First-principles data

According to GAM, tetragonal Hf2ZrSiS8 in P-42m has an absorption edge at α = 10 μm⁻¹ of 2.064 eV, a power reflection coefficient at 589 nm of 36.36 %, an index of refraction at 589 nm of 3.952, an absorption index k at 589 nm of 0.563, an index of refraction at 193 nm of 1.714 and an absorption index k at 193 nm of 2.018. According to PET-MAD-S 1.6+D3(BJ) (machine-learned potential), trigonal Cd5ZnS4Te2 in P3m1 has a formation energy per atom of -0.71 eV/atom. At the LDA level, TaRhAuZn in I-4m2 (remark: doubtful: it includes the strain energy of another functional's geometry) shows a formation energy per atom of -0.24 eV/atom. At the rev-vdW-DF2 level, AsFBr2 in Cm shows an average Br-site bond length (first coordination sphere) of 2.442 Å. According to r2SCAN, hexagonal Sr2Ag2PSb in P-6m2 (at 1.5 GPa) has an average volume per atom of 25.3 Å^3/atom. At the HSE12s+SOC level, Sc6Bi2SbTe3 in C2/m (-1.5% biaxial strain in the (001) plane) shows a near-Fermi-level density of states (DOS, window half-width ≈ 0.4 eV) of 0.453 states/eV per atom. According to r2SCAN, Mn5CuGe2 in Amm2 (-2% uniaxial strain along [010]) has a near-Fermi-level density of states (DOS, window half-width ≈ 0.2 eV) of 0.745 states/eV per atom, a spin polarisation near the Fermi level of -39.37 %, a maximum site-projected spin moment of 3.618 Bohr magnetons, a strain energy E_s of 12.77 meV atom⁻¹ and a σ_uniaxial (tensile > 0) of -6.209 GPa. At the MS-B86bl level, cubic LiLuNiPb in F-43m (+1.5% biaxial strain in the (001) plane) shows a strain energy E_s of 3.226 meV atom⁻¹ and an average of the two in-plane principal stresses (tension taken as positive) of 2.350 GPa. At the PBEsol+D3(BJ) level, monoclinic oxygen (O) in C2/m (at 1.5 GPa) (remark: doubtful) shows a m_h* (harmonic average over directions) of 1.570 m0. According to PET-OMat-S (machine-learned potential), Mn4NiC2As in P-6m2 has a C44 of 9.71 GPa, a Voigt-Reuss-Hill Poisson ratio ν_VRH of 0.407, a polycrystalline longitudinal sound velocity of 5.240 km s⁻¹, a polycrystalline transverse sound velocity of 2.075 km s⁻¹ and a Debye temperature (elastic) of 315.3 K. At the PBEsol level, orthorhombic CaPbCu4O6 in Pmm2 shows a near-Fermi-level density of states (DOS, window half-width ≈ 0.4 eV) of 0.312 states/eV per atom. At the LDA level, monoclinic C4H4Br2HgN2 in C2/c shows an average volume per atom of 13.2 Å^3/atom. In experiments on it, the volume is 14.99 Å³/atom (293 K, diffraction). At the rev-vdW-DF2 level, trigonal SnPt4S3Se7 in P3m1 (-2.25% biaxial strain in the (0001) plane, other dimensions held) shows a near-Fermi-level density of states (DOS, window half-width ≈ 0.4 eV) of 0.245 states/eV per atom, a strain energy E_s of 15.08 meV atom⁻¹ and an average of the two in-plane principal stresses (tension taken as positive) of -5.303 GPa. According to PBEsol, monoclinic Sc4SbTe3 in P2/c has an average volume per atom of 24.6 Å^3/atom. At the r2SCAN level, tetragonal Eu2STe in P4/mmm (+1% uniaxial strain along [100]) shows an average volume per atom of 30.6 Å^3/atom. At the EV93 level, Ta8Nb2Pd in C2/m (-0.8% uniaxial strain along [010]) shows a near-Fermi-level density of states (DOS, window half-width ≈ 0.4 eV) of 0.963 states/eV per atom. At the HSE06+D3(BJ) level, h-ditungsten trinitride (at 4.5 GPa) shows an average volume per atom of 10.4 Å^3/atom. At the PBEsol level, tetragonal Ca2Ta2Ni11Pd in I4/mmm shows an average volume per atom of 12.9 Å^3/atom. According to r2SCAN, Ti6HfAl in P-6m2 has a unit-cell parameter a of 5.909 Å, a cell length c of 4.682 Å, a ρ_calc of 5.779 g/cm^3 and a mean nearest-neighbour (NN) spacing of 2.893 Å. According to PET-OMat-S (machine-learned potential), tetragonal Rh2CoAl2 in I4/mmm has a lowest optical phonon frequency at Γ (imaginary shown as negative) of 134.3 1/cm. According to HSE06, tetragonal Al5As4Sb in I-4 (+2.25% uniaxial strain along [001], other dimensions held) has a theoretical E_g of 1.95 eV. According to SOGGA, cubic La3RuSi in Pm-3m has a bulk modulus of 63 GPa. According to r2SCAN, monoclinic GaAl5P4As2 in Cm (-2% biaxial strain in the (001) plane) (remark: doubtful) has a CBM effective mass of 0.39 m0. According to DD-PBE0, rhombohedral LaFCl2 in R3m has a theoretical lowest direct band-gap energy E_dir of 7.459 eV.